DFT results

Experiment gives TiO2 (P42/mnm) a volume of 10.41 Å³/atom (diffraction). According to PBE+U, titanium dioxide (TiO2) (P3_221, trigonal) has an atomic volume of 20.5 Å³ per atom.
At the r²SCAN level, Pb2HfTiO6 (R3m, rhombohedral) (remark: doubtful) shows an electron band mass of 1.29 m0.
At the GGA-PBE level, ordered In0.5Al0.5Sb (Cm, monoclinic) (-0.5% biaxial strain in the (100) plane) shows a distance from In to its farthest first-shell neighbor of 3.759 Å and a strain along the (100) plane normal of 0.477 %.
At the GGA-PBEsol level, Fe3Mn6GeSi2 (P-3m1, trigonal) (-2.25% biaxial strain in the (0001) plane) shows a computed energy band gap of 0.00 eV.
Measurements on AgCl (Fm-3m) find an electronic permittivity of 4.01 (NaCl type) and a refractive index of 2.06 (halite structure, at 589 nm). At the r²SCAN level, rock-salt silver chloride (started as rocksalt) shows an orientationally averaged electronic relative permittivity εr,∞ of 4.523, a long-wavelength index of refraction (isotropic average) of 2.127 and a linear birefringence (e-ray index minus o-ray index) of 0.000.
At the GGA-PBEsol level, calcite-type AlBO3 (R-3c) (-3% biaxial strain in the (0001) plane) shows a computed energy band gap of 5.80 eV.
According to LDA, Sn3GeO4 (Cm) (at 8 GPa) has an orientationally averaged effective hole mass (harmonic average) of 0.882 m0.
As measured, AlSb (F-43m) has a smallest direct gap of 2.3 eV. According to r2SCAN+D3(BJ), cubic aluminum antimonide has a computed lowest direct bandgap of 2.185 eV.
According to MACE-MPA-0 (machine-learned potential), ordered Sc0.625Al0.375N (P-6m2, hexagonal) has a lowest Γ-point phonon frequency excluding acoustic modes (imaginary reported as negative) of 110.0 cm^-1.
According to PET-OMAD-S (machine-learned potential), MoReS2Te2 (Imm2) (+1.2% biaxial strain in the (001) plane) has an E_strain of 1.745 meV/atom and a half-trace of the in-plane stress tensor (compression negative) of 1.050 GPa.
At the PET-OMAD-S (machine-learned potential) level, GeBiSbS4 (I-4m2, tetragonal) shows an atomic volume of 23.2 Å³ per atom.
According to MACE-MPA-0 (machine-learned potential), In3NPAs (Cm, monoclinic) has a bulk elastic modulus of 70 GPa.
At the GGA-PBEsol level, CaPbSn2O6 (P4mm, tetragonal) shows an electron band mass of 0.26 m0.
At the HSE06@PBE level, BaCa2F6 (P-3m1, trigonal) shows a computed lowest direct bandgap of 8.996 eV.
At the r²SCAN level, MgZnHf2O6 (R3, rhombohedral) shows a computed energy band gap of 5.20 eV.
In the lab, unstrained Mg2As2O7 (C2/m) shows a volume of 11.77 Å³/atom (diffraction). According to GGA-PBE, thortveitite-type magnesium pyroarsenate (+2% biaxial strain in the (001) plane) has an atomic volume of 12.6 Å³ per atom.
At the r²SCAN level, TiTaN2 (P3m1) shows an average DOS within approximately ±0.2 eV of the Fermi level of 0.685 states/eV per atom and a mean magnitude of the group velocity on the Fermi surface of 2.803 10⁵ m/s.
Experimentally, WO2 (P21/c) has a volume of 11.09 Å³/atom (diffraction). According to GGA-PBEsol, rutile-type tungsten dioxide has an atomic volume of 11.0 Å³ per atom.
According to revTPSS, B1 holmium arsenide (-3% biaxial strain in the (110) plane) (remark: not the ground state) has a mean magnitude of the group velocity on the Fermi surface of 1.418 10⁵ m/s and a maximum atom-resolved spin moment of 3.734 μ_B.
At the GGA-PBEsol level, Fe4CoNi3 (I4/mmm, tetragonal) shows an E_f of -0.02 eV atom⁻¹.
According to BLYP, HfMoN2 (P-6m2, hexagonal) (+2% biaxial strain in the (0001) plane, other dimensions held) has an average DOS within approximately ±0.2 eV of the Fermi level of 0.690 states/eV per atom.
At the PET-OMat-S (machine-learned potential) level, niobium phosphide (NbP) (I4_1md, tetragonal) (-1% biaxial strain in the (110) plane) shows a lowest Γ-point phonon frequency excluding acoustic modes (imaginary reported as negative) of 179.8 cm^-1.
At the GGA-PBEsol level, TiNbAlC (P-3m1, trigonal) (P-3m1 order with 0% unlike pairs) shows an average DOS within approximately ±0.4 eV of the Fermi level of 0.344 states/eV per atom.
Measurements on PbS0.5Se0.5 (alloy, Fm-3m) find a band gap of 0.33 eV (300 K). At the HSE level, ordered PbS0.5Se0.5 (R-3m, rhombohedral) shows a computed lowest direct bandgap of 0.745 eV.
At the GGA-PBE level, Mn2Pd3Ag3 (I4mm) (+1.5% uniaxial strain along [001]) shows a magnetic moment of 1.10 μB per atom.
At the GGA-PBE level, Sc2InAlN4 (P2/m, monoclinic) (+2.25% uniaxial strain along [001]) shows an E_strain of 5.526 meV/atom and a uniaxial stress σ (positive in tension) of 6.989 GPa.
Experiment gives MnCo2Ge (Fm-3m) a saturation moment per atom of 1.28 μB. At the PW91 level, MnCo2Ge (Fm-3m, cubic) shows a magnetic moment of 1.25 μB per atom.
At the GGA-PBEsol level, CaZrNP (R3m, rhombohedral) shows a computed energy band gap of 0.00 eV.
In experiments on unstrained Sr2TiO4 (I4/mmm), the volume is 13.58 Å³/atom (diffraction). At the r²SCAN level, Ruddlesden-Popper strontium orthotitanate (I4/mmm, tetragonal) (-1.5% biaxial strain in the (100) plane) shows an atomic volume of 13.3 Å³ per atom.
According to GGA-PBEsol, Pd2GeSi (Pmc21) (+1.8% shear strain between [001] and [100]) has a mean nearest-neighbor separation of 2.452 Å, a shortest bond length from Pd to its first coordination sphere of 2.420 Å and a distance from Pd to its farthest first-shell neighbor of 2.923 Å.
At the r²SCAN level, ordered PbS0.75Se0.25 (Pmmm, orthorhombic) (-1.2% biaxial strain in the (001) plane) shows a distance from S to its farthest first-shell neighbor of 3.018 Å and a strain along the (001) plane normal of 0.908 %.
At the PBE0@PBE level, InGa2BN4 (P3m1, trigonal) (at 8 GPa) shows a computed lowest direct bandgap of 2.851 eV.